We ran r2SCAN+rVV10 on the (11-20) surface of MgCdZn2Te4 (space group P3m1) (11.0 Å film) and found that its electron affinity is 3.3 eV.
When RbVCl6(010) (space group C2/m) (10.3 Å film) is calculated with DFT (PBEsol), the electron affinity is 6.3 eV.
We ran DFT (r2SCAN) on Rh2O3(II)-type Ga2O3(100) (14.7 Å film) and found that its electron affinity is 3.8 eV. In the lab, Ga2O3 (C2/m) shows an electron affinity of 4 eV (single crystal, (100) face, photoemission spectroscopy).
We ran r2SCAN+rVV10 on RbAgC2(110) (space group P4/mmm) (12.6 Å film) and found that its electron affinity is 2.4 eV.
When the (110) surface of CaCuBi (space group F-43m) (4.7 Å film) is calculated with DFT (PBEsol), the electron affinity is 2.9 eV.
We ran vdW-DF3-opt2 on ordered Ga0.2Al0.8N(110) (space group I4/m) (13.7 Å film) and found that its electron affinity is 2.9 eV.
We ran DFT (r2SCAN) on In5N3P2(11-20) (space group R3m) (3.7 Å film) and found that its electron affinity is 3.9 eV.
We ran DFT (r2SCAN) on Rb3HCl2(11-20) (space group P-3m1) (9.0 Å film) and found that its electron affinity is 0.6 eV.
We ran HSE12s on BaB6(311) (space group Pm-3m) (5.1 Å film) and found that its electron affinity is 2.8 eV.
When the (11-20) surface of corundum-type In2O3 (space group R-3c) (11.0 Å film) is calculated with HISS, the electron affinity is 5.3 eV. Experimentally, In2O3 (Ia-3) has an electron affinity of 4.5 eV.
We ran r2SCAN+rVV10 on Cs2ScAgF6(110) (space group Fm-3m) (12.6 Å film) and found that its electron affinity is 3.0 eV.
When CaMg5P4(11-20) (space group P-3m1) (4.2 Å film) is calculated with DFT-LDA, the electron affinity is 3.4 eV.
We ran HSEsol on ordered In0.6Al0.4Sb(100) (space group Imm2) (4.5 Å film) and found that its electron affinity is 3.6 eV.
When a (110) film of MgZnTe2 (about 11 Å thick) is calculated with HISS, the electron affinity is 3.2 eV.
We ran optB86b-vdW+SOC on a two-dimensional crystal of CuSO4 (space group P2_1/m) (1 layer) (remark: not the ground state) and found that its electron affinity is 6.9 eV.
When the (11-20) surface of LaCuS2 (space group P3m1) (6.1 Å film) is calculated with DFT-LDA, the electron affinity is 3.0 eV.
When the (10-10) surface of Sc2Ir3Ga (space group P-3m1) (3.8 Å film) is calculated with hybrid DFT (HSE06) (remark: doubtful), the electron affinity is 2.9 eV.
When the (11-20) surface of KCdSbCl6 (space group P312) (3.4 Å film) is calculated with N12-SX, the electron affinity is 3.9 eV.
When ordered K0.6Na0.4I(010) (space group Immm) (10.3 Å film) is calculated with HSE12s, the electron affinity is 1.6 eV.
When a two-dimensional crystal of BiSbSTe2 (space group Cm) (2 layers) is calculated with optB88-vdW (remark: doubtful), the electron affinity is 4.2 eV.
When BaBi2O6(010) (space group Fddd) (4.0 Å film) is calculated with DFT (PBEsol), the electron affinity is 5.3 eV.
When a two-dimensional crystal of RhSbSe4 is calculated with DFT (r2SCAN), the electron affinity is 5.0 eV.
When Na2AuCoO4(010) (space group Amm2) (5.4 Å film) is calculated with HISS (remark: not the ground state), the electron affinity is 3.0 eV.
We ran DFT (PBEsol) on Se substituting for S in a sheet of HfS2 (1 in 24) and found that its electron affinity is 5.2 eV.